DFT results

| Compound | Space group | System | Functional | Remark | Result | experiment |
|---|---|---|---|---|---|---|
| trigonal GaN2Sc | P3m1, no. 156 | (11-20)-oriented surface, 5.0 Å thick film | LAK | doubtful: it includes the strain energy of another functional's geometry | surface energy 1.60 J/m2 | - |
| SiP | - | neutral Si-on-P antisite (site 3 of 3) in a sheet, 36-atom cell | PBEsol+D3 | - | net spin moment of the cell 1 μB; largest spin moment on one atom 0.192 μB | - |
| NbTa2TiO8 | P-1 | - | MACE-MPA-0 (machine-learned potential) | - | shear modulus (Hill average) 75.05 GPa; Young's modulus (Hill average) 201.5 GPa; highest zone-centre vibration of the computed cell 659.9 cm⁻¹; Poisson's ratio (Hill average) 0.343; longitudinal speed of sound in a polycrystal 6.515 km/s; transverse speed of sound in a polycrystal 3.188 km/s | - |
| Ga4TeSeS2 | Cm | sheet, 1 layer | PBEsol+D3(BJ) | - | theoretical band gap 1.48 eV | - |
| YRu2Si2 | I4/mmm | - | r2SCAN | - | lattice constant a 4.167 Å; lattice constant c 9.534 Å | a = 4.158, c = 9.546 Å (ThCr2Si2-type body-centered tetragonal, quoted experimental structure) |
| FeAlGaF9 | P3m1 | - | LDA+U | - | largest spin moment on one atom 4.269 μB | - |
| argutite (GeO2) | - | neutral O vacancy, O-rich limit, 24-atom supercell | PBEsol | - | formation energy 4.67 eV | - |
| hexagonal ILiO3 | - | neutral interstitial F atom, 30-atom host supercell | MS2 | - | net spin moment of the cell 1 μB; largest spin moment on one atom 0.095 μB | - |
| rutile TiO2 | P42/mnm | (110) surface, 6.5 Å film | LDA | - | ionization potential 7.83 eV | ionisation energy 8 eV ((110) face) |
| tetragonal MoSi2 | - | (001)-oriented surface, 7.8 Å thick film | PBE | - | density of states within about 0.2 eV of the Fermi level 0.468 states/eV per atom | - |
| rhombohedral GaInO3 | R32, no. 155 | - | BLYP | - | theoretical widest gap near the Fermi level 1.758 eV; theoretical gap between filled and empty levels 1.758 eV | GaInO3 (β-Ga2O3 type, C2/m): band gap 3.3 eV (approximate) |
| wurtzite ZnSe | P63mc | (10-10) surface, 13.8 Å film | HSE06@PBE | - | theoretical band gap 2.65 eV | bulk ZnSe (hexagonal, P63mc): band gap 2.79 eV |
| Cu3Al | Pmmm | - | r2SCAN | - | density of states within about 0.4 eV of the Fermi level 0.273 states/eV per atom | - |
| trigonal CHfW | P3m1, no. 156 | - | LDA | - | density of states within about 0.2 eV of the Fermi level 0.376 states/eV per atom; mean Fermi velocity 2.183 10⁵ m/s | - |
| orthorhombic N6Nb2TaV3 | Amm2, no. 38 | - | r2SCAN | - | density of states within about 0.4 eV of the Fermi level 0.255 states/eV per atom; energy of mixing from TaNb5N6 and TaV5N6 in the P-62m structure 18.64 meV/atom | - |
| Fe | - | film, in (001) orientation,, approximately 7 Å thick, with Ti on the outermost Fe sites | WC | - | density of states within about 0.2 eV of the Fermi level 1.215 states/eV per atom; spin polarisation near the Fermi level 19.39 %; largest spin moment on one atom 2.687 μB | - |
| orthorhombic O5Ta2 | Cmmm, no. 65 | (010)-oriented surface, 6.6 Å thick film | PBE | - | theoretical smallest direct gap 2.922 eV | bulk O5Ta2 (Amm2): band gap 4.0 eV (powder, diffuse reflectance) |
| Hf2SnGeO8 | Immm | - | r2SCAN | - | hole mass (harmonic mean over directions) 1.701 m_e | - |
| WMoSTe3 | C2/m | - | rVV10 | - | hole mass (harmonic mean over directions) 1.549 m_e | - |
| hexagonal BN | P-6m2, no. 187 | ultrathin sheet, 2-layer | HSE06 | doubtful | electron affinity 0.97 eV | BN (cubic, F-43m): electron affinity -0.3 eV |
| MoSiC2 | P-4m2 | P substituting for Mo, 1 in 8 | PBEsol | - | density of states within about 0.4 eV of the Fermi level 0.612 states/eV per atom | - |
| Cs3KAg4Ti2Te8 | Amm2 | - | PET-OMat-S+D3(BJ) (machine-learned potential) | - | shear modulus (Hill average) 10.83 GPa; Young's modulus (Hill average) 27.97 GPa; highest zone-centre vibration of the computed cell 277.7 cm⁻¹; energy of mixing from Cs2Ag2TiTe4 and K2Ag2TiTe4 in the P42/mcm structure 3.325 meV/atom; Poisson's ratio (Hill average) 0.292; longitudinal speed of sound in a polycrystal 2.604 km/s | - |
| hexagonal GdNi5 | P6/mmm, no. 191 | - | WC | - | magnetic moment 1.37 μB/atom | saturation moment per atom 1.02 μB (CaCu5 type) |
| SnSi4C3Ge2 | R3m | (11-20) surface, 7.0 Å film | r²SCAN+SOC | - | theoretical band gap 0.00 eV | - |
| trigonal NbS3SeTa | P3m1, no. 156 | Sc substituting for Ta, 1 of 4 replaced | PBE+D3(BJ) | - | density of states within about 0.4 eV of the Fermi level 0.589 states/eV per atom | - |
| CdHgZnTe3 | P1 | - | PET-MAD-S 1.6 (machine-learned potential) | - | transverse speed of sound in a polycrystal 1.598 km/s; elastic Debye temperature 166.5 K | - |
| trigonal In8S2Se3Te3 | P3m1, no. 156 | - | PBE+D3(BJ) | - | formation energy -0.41 eV/atom | - |
| hcp Co | P63/mmc | Fe substituting for Co, 1 in 36 | PBE | - | density of states within about 0.4 eV of the Fermi level 0.978 states/eV per atom; spin polarisation near the Fermi level -51.73 %; net spin moment of the cell 58.1 μB; largest spin moment on one atom 2.476 μB | - |
| cubic MoRe2Ti | Fm-3m, no. 225 | (110)-oriented surface, 6.6 Å thick film | r²SCAN+SOC | - | work function 4.80 eV | - |
| monoclinic CIY | C2/m, no. 12 | - | LDA | - | formation energy -1.11 eV/atom | - |
| triclinic MgO6Zn5 | P1, no. 1 | Cu substituting for Zn (site 5 of 5), 1 of 10 replaced | PBE | - | theoretical widest gap near the Fermi level 0.367 eV; theoretical gap between filled and empty levels 0.000 eV | - |
| zinc-blende CdTe | - | Sb substituting for Te, 1 of 16 replaced | PBEsol | doubtful | net spin moment of the cell 0.001 μB; largest spin moment on one atom 0.000 μB | - |